Calculated properties

Crystal & Symmetry & Theory & Theoretical band gap [eV] & expt. \\
\hline
cesium sodium bismuth chloride & Fm-3m & HSE06 & 4.69 & optical gap 3.42 eV (UV-vis absorption) \\